Simulation summary

## Li3LaBi2 [P-3m1], -1% biaxial strain in the (0001) plane
PBE+D3(BJ) results
calculated band gap: 0.0 eV

## w-BN [P63mc], +0.8% biaxial strain in the (10-10) plane
GW (G₀W₀@PBE) results
calculated band gap: 6.7 eV
measured: unstrained BN (phase not stated): band gap 5.8 eV (298 K)

## 1T-hafnium(IV) sulfide [P-3m1]
hybrid DFT (HSE06) results
calculated band gap: 1.6 eV
measured: band gap 1.96 eV (1T octahedral layered)

## alpha-tin(II) selenide [Pnma], +1.2% (100) biaxial strain
GW (G₀W₀@PBE) results
calculated band gap: 0.9 eV
measured: unstrained SnSe (Pnma): band gap 0.88 eV (polycrystal, 95% dense, UV-Vis-NIR reflectance)

## InGa2As3 [Imm2], +3% strain applied along the [001] axis
DFT (PBE) results
calculated band gap: 0.0 eV

## bismuth tellurium chloride [P63mc]
hybrid DFT (HSE06) results
calculated band gap: 1.7 eV
measured: band gap 0.77 eV (an absorption edge that doping may raise slightly, at 5 K, by infrared transmission, on thin flakes)

## Ta3Al5 [Pmmm], +2% biaxial strain in the (001) plane
LAK results
calculated band gap: 0.0 eV

## PbSn4Se5 [I4/mmm], +0.8% (001) biaxial strain
DFT (LDA) results
calculated band gap: 0.0 eV

## Al2NP [P3m1], fixed Ga2NP cell
DFT (PBE) results
calculated band gap: 0.0 eV

## ordered Cd0.5Zn0.5S [Cm], fixed CdZnSe2 cell
DFT (PBEsol) results
calculated band gap: 1.0 eV

## BaSrTi2O6 [P4mm]
HSEsol results
calculated band gap: 3.2 eV
measured: BaSrTi2O6 (alloy, Pm-3m): band gap 3.46 eV (film, optical absorption edge)

## AgGaSSe [Pc], P1 order with 50% unlike pairs
AM05 results
calculated band gap: 0.4 eV
measured: AgGaSSe (alloy, I-42d): band gap 2.33 eV (nanostructure, UV-vis absorption edge extrapolation)

## Ag2Se [Pn-3m], at 1 GPa
DFT (LDA) results
calculated band gap: 1.5 eV
measured: Ag2Se (orthorhombic, P212121) at ambient pressure: band gap 0.15 eV

## HfSiP2Cl2 [Pm], at 0.5 gigapascals
DFT (LDA) results
calculated band gap: 0.0 eV

## zinc-blende Si0.5Ge0.5 [F-43m], ε_biax = +1.6% in the (110) plane, all other strains zero
GW (G₀W₀@PBE) results
calculated band gap: 0.9 eV
measured: Si0.5Ge0.5 (alloy, amorphous): optical gap 1.43 eV (film, hydrogenated a-Si,Ge:H, about 50 at.% Ge, magnetron sputtered, Tauc plot)

## rutile nickel difluoride [P42/mnm], +1.6% (001) biaxial strain
hybrid DFT (HSE06) results
calculated band gap: 5.9 eV
measured: unstrained NiF2 (P42/mnm): band gap 9.0 eV

## Cu6SbAsS8 [Pm]
DFT (PBE) results
calculated band gap: 0.0 eV

## TaWCN [P3m1]
r2SCAN+rVV10 results
calculated band gap: 0.0 eV

## cubic perovskite strontium hafnium oxide
DFT (PBE) results
calculated band gap: 3.8 eV
measured: band gap 6.1 eV (cubic perovskite)

## Cd5HgS2Se4 [P3m1], +2.4% (0001) biaxial strain
WC results
calculated band gap: 0.1 eV

## In2GaPAs2 [Cm], ε_biax = +2% in the (001) plane, all other strains zero
HSE06+D4 results
remark: doubtful: the step to a band edge, which was taken from another method's bands, may not hold here
calculated band gap: 0.7 eV

## BaZnAsF [P4/nmm], -2.4% uniaxial strain along [100]
HSE06@PBE results
calculated band gap: 0.9 eV

## Al3PSb2 [P3m1], on the lattice of Ga3PSb2
AM05 results
calculated band gap: 0.4 eV

## HfZrSnS6, sheet, +2.4% biaxial strain in its plane
DFT (PBEsol) results
calculated band gap: 0.7 eV

## Ga2AlSbAs2 [Imm2]
HSE06@PBE results
calculated band gap: 0.9 eV

## rock-salt SnTe [Fm-3m], +3% biaxial strain in the (001) plane, other dimensions held
DFT (PBEsol) results
calculated band gap: 0.0 eV
measured: unstrained SnTe (rock-salt, Fm-3m): band gap 0.3 eV (0 K, direct)

## TiS2, sheet
DFT (PBE) results
remark: doubtful: the gap is so narrow that the bands may be crossed or inverted
calculated band gap: 0.0 eV

## NbAl5 [P6322]
DFT (PBEsol) results
calculated band gap: 0.0 eV

## Pb2ZrSnO6 [P4mm], -2.25% biaxial strain in the (100) plane
PBE0@PBE results
calculated band gap: 4.2 eV

## GeSi3O8 [C2], -0.75% biaxial strain in the (001) plane
HSE06@PBE results
calculated band gap: 6.6 eV

## ordered Ga0.5Al0.5Sb [Cm], +1.6% strain along [001], no Poisson relaxation
r2SCAN+rVV10 results
calculated band gap: 0.7 eV

## PbHgSeTe [R3m]
mBJ results
calculated band gap: 0.7 eV